According to PBE, Sc3MnGe3 (space group Pnma) has a net moment of 0.0 μB per atom.
According to PBE, L21 Co2MnSi (constrained to the Co2MnGa lattice) has a net moment of 1.2 μB per atom. In experiments on unstrained Co2MnSi (L2_1 full Heusler, Fm-3m), the saturation moment per atom is 1.248 μB (100 K, SQUID magnetometry).
According to PBEsol, EuH2 (space group Fm-3m, no. 225) has a net moment of 2.3 μB per atom.
According to PBEsol, TiCo2Ni (space group P4/mmm) (-0.8% biaxial strain in the (100) plane) has a net moment of 0.4 μB per atom.
According to vdW-DF, Li2FeO2 (space group P-3m1, no. 164) has a net moment of 0.8 μB per atom.
According to PBE, L12 Pt3Ni (space group Pm-3m, no. 221) (remark: not the ground state; doubtful) has a net moment of 0.2 μB per atom.
At the PBEsol level, Co6Pd (space group C2/m, no. 12) ((100) plane strained biaxially by -3%, remaining dimensions unchanged) shows a net moment of 1.4 μB per atom.
At the PBEsol level, CoCu3Al5 (space group P2/m, no. 10) (under an applied pressure of 2 GPa) shows a net moment of 0.0 μB per atom.
According to r²SCAN, CoNiCu2 (space group Pmm2, no. 25) has a net moment of 0.6 μB per atom.
At the PW91 level, Y2Mn2O3S3 (space group P-4m2, no. 115) shows a net moment of 0.8 μB per atom.
According to r²SCAN, MnAs (space group P63/mmc, no. 194) (initially wurtzite) (remark: not the ground state) has a net moment of 2.0 μB per atom. When MnAs (P63/mmc) is measured, the saturation moment per atom is 1.7 μB (NiAs type, extrapolated to 0 K, magnetization).
According to PBE, CaFe2S4 (space group I41/amd, no. 141) (under an applied pressure of 6 GPa) has a net moment of 0.0 μB per atom.
According to LDA, FeNiB2 (space group P2/c, no. 13) has a net moment of 0.1 μB per atom.
At the r²SCAN level, Cu2MnSnS4 (space group Fmm2, no. 42) shows a net moment of 0.0 μB per atom. When Cu2MnSnS4 (I-42m) is measured, the saturation moment per atom is 0.5875 μB (in a saturating field, 1.4 K, vibrating-sample magnetometry).
At the PBE level, Na2H4NiSe2O10 (space group P-1) (+2% biaxial strain in the (100) plane) shows a net moment of 0.1 μB per atom.
At the HSE06 level, Gd2O3 (space group P6/mmm, no. 191) shows a net moment of 2.8 μB per atom.